cubic V-W-Ti compound V$_{2}$WTi [Fm$\bar{3}$m] was studied in DFT (PBEsol), where its density of states N(E) averaged over approximately E$_{F}$ ± 0.2 eV equals 1.674 states/eV per atom, its Fermi velocity averaged over the Fermi surface equals 3.784 10⁵ m/s, its isotropic shear modulus μ (Hill approximation) equals 56.05 GPa, its VRH Young's modulus equals 154.0 GPa, its C$_{11}$ equals 294.8 GPa and its C$_{12}$ equals 156.4 GPa.
Within DFT (PBEsol), monoclinic ordered Mg$_{0.25}$Zn$_{0.75}$S [Pm] (uniaxial [010] strain of -2.4%) is found to have a distance from S to its farthest first-shell neighbor of 2.438 Å and a ⟨ε$_{⊥}$⟩ of 0.723 %.
monoclinic In$_{4}$NPAs$_{2}$ [Cm] was studied in PET-OMat-S (machine-learned potential), where its compression modulus equals 59 GPa.
CdIn2Se4 [I-42m] (at 4.5 GPa) was studied in RPBE, where its atomic volume equals 27.5 A^3/atom.
Within DFT-LDA, trigonal ordered Mg$_{0.5}$Zn$_{0.5}$Se [P3m1] is found to have an atomic volume of 24.0 A^3/atom.
monoclinic ZrHfCN [Cm] was studied in PET-MAD-S 1.6 (machine-learned potential), where its heat of formation equals -1.59 eV/atom.
Na3NbO8 [I-42m] (+1% biaxial strain in the (001) plane) was studied in DFT (PBE) (remark: doubtful), where its conduction-band effective mass equals 2.41 m₀.
Within r2SCAN+D3(BJ), Td-WTe$_{2}$ (-3.6% (001) biaxial strain) is found to have an atomic volume of 24.9 A^3/atom.
orthorhombic La$_{4}$Se$_{3}$O$_{4}$ [Amm2] was studied in DFT (PBEsol), where its unit cell dimension a equals 8.409 Å, its lattice parameter b equals 4.074 Å, its lattice parameter c equals 13.10 Å, its mass density equals 6.337 g/cm^3 and its mean nearest-neighbour (NN) spacing equals 2.458 Å. Measurements on it find a = 8.59, b = 4.101, c = 13.232 Å (diffraction, on the paper's own axes) and a density of 6.19 g/cm³ (single crystal, directly measured density).
rhombohedral Ba$_{2}$PCl [R$\bar{3}$m] (uniaxial [11$\bar{2}$0] strain of +1.6%) was studied in HSE06@PBE, where its computed minimum direct energy gap equals 1.820 eV.
Within PET-MAD-S 1.6 (machine-learned potential), rhombohedral indium gallium aluminum antimonide InGa$_{5}$AlSb$_{7}$ [R3m] (+1.6% (10$\bar{1}$0) biaxial strain) is found to have an atomic volume of 30.5 A^3/atom.
PtHg2 [P4/mmm] (+3% uniaxial strain along [110]) was studied in PET-MAD-S 1.6 (machine-learned potential) (remark: without LO-TO splitting), where its top zone-centre optical mode equals 163 cm^-1.